DFT results

Within DFT (r2SCAN), LaScO₃ in C2/m ((100)-plane biaxial strain: -1.5%, cell clamped out of plane) is found to have a hole effective mass (harmonic mean over directions) of 1.671 m₀, a total energy per atom referenced to zero strain of 7.219 meV/atom and a mean in-plane stress σ∥ (positive = tensile) of -4.565 GPa.

Ag₂GaAlO₄ in C2/m (at 5 GPa) was studied in mBJ, where its CBM effective mass equals 0.38 m₀.

Pt3Al7 in Im-3m was studied in MEAM (force field), where its mean atomic volume equals 17.9 A^3/atom.

MnFe₂Pt in Pmm2 was studied in DFT (LDA), where its density of states within about 0.2 eV of the Fermi energy equals 0.922 states/eV per atom, its spin polarization near the Fermi level equals -7.57 % and its largest local magnetic moment (spin contribution) equals 3.209 Bohr magnetons.

SnO2 in P3221 was studied in MS2 (remark: doubtful: it includes the strain energy of another functional's geometry), where its formation energy per atom equals -1.46 eV atom⁻¹. As measured, SnO2 (tetragonal, P42/mnm) has a formation enthalpy of -577.6 kJ/mol (298.15 K).

Within PBE+D3(BJ), Au₂CuClBr₂ in P3m1 (remark: doubtful) is found to have a density of states within about 0.2 eV of the Fermi energy of 0.282 states/eV per atom.

MgCdPI in P3m1 ((0001) plane strained biaxially by -1%) was studied in DFT (LDA) (remark: without LO-TO splitting), where its maximum zone-center phonon frequency (no LO-TO splitting) equals 401 cm-1.

MnWO3F2 in Cmcm was studied in PBE+U, where its largest local magnetic moment (spin contribution) equals 4.650 Bohr magnetons.

Zr₄RuPt₃Si₄ in Pm (uniaxial strain ε = +2% along [010]) was studied in SevenNet-0 (machine-learned potential), where its mean atomic volume equals 16.6 A^3/atom.

CuAu-ordered GaAlN₂ ((110) plane strained biaxially by -0.5%) was studied in GW (G0W0 from PBE), where its computed bandgap energy equals 3.85 eV.

Within DFT (PBEsol), TaV₃O₈ in Cmmm ((100) plane strained biaxially by +1.6%) is found to have an a-axis length of 6.451 Å, a unit-cell edge length b of 6.626 Å, a c of 5.892 Å, a theoretical density of 6.089 g cm⁻³, a mean nearest-neighbour (NN) spacing of 1.949 Å and a minimum first-shell coordination distance d_min of Ta of 1.996 Å.

Within MACE-MPA-0 (machine-learned potential), MnFeCoNi in P2/m ((001)-plane biaxial strain: -2.25%, cell clamped out of plane) is found to have a total energy per atom referenced to zero strain of 13.45 meV/atom and a mean in-plane stress σ∥ (positive = tensile) of -9.398 GPa.

K2Fe21C6 in Fm-3m was studied in DFT (PBE), where its a-axis length equals 10.74 Å.

Ti2Cl3I3 in Pm (+2.25% uniaxial strain along [010]) was studied in HSEsol, where its total magnetic moment per atom equals 0.00 μB per atom.

TiAgTeSe in R3m (at 8 GPa) was studied in DFT (PBEsol), where its mean atomic volume equals 19.2 A^3/atom.

SrAl₃Ga in Cmme was studied in DFT (r2SCAN), where its density of states within about 0.4 eV of the Fermi energy equals 0.232 states/eV per atom.

Within TPSS, GeSi6 in R3m (+2% biaxial strain in the (0001) plane, other dimensions held) is found to have a hole effective mass (harmonic mean over directions) of 0.220 m₀.

Ca2BiNbO6 in Pmm2 was studied in DFT (PBEsol), where its mean atomic volume equals 16.3 A^3/atom.

Nb₂O₅ in Pmmn was studied in DFT (r2SCAN), where its formation energy per atom equals -2.94 eV atom⁻¹. Measurements on Nb2O5 (phase not stated) find a formation enthalpy of -1903.3 kJ/mol.

Within PET-OMat-S (machine-learned potential), GeWO₅ in Amm2 (remark: without LO-TO splitting) is found to have a maximum zone-center phonon frequency (no LO-TO splitting) of 848 cm-1.

B2 TaRu in Pm-3m was studied in vdW-DF-cx (remark: without LO-TO splitting), where its maximum zone-center phonon frequency (no LO-TO splitting) equals 146 cm-1.

Within DFT (PBE), Mg12NdFe12Ag4 in R3m is found to have a mean atomic volume of 16.6 A^3/atom.

Within DFT (PBEsol), LiIrGa₂ in Fm3̄m is found to have a mean atomic volume of 13.7 A^3/atom. Experiment gives LiIrGa2 (Fm-3m) a volume of 13.53 Å³/atom (diffraction).

Li₆SbPTe₈ in Amm2 was studied in hybrid DFT (HSE06), where its computed minimum direct band gap equals 0.384 eV.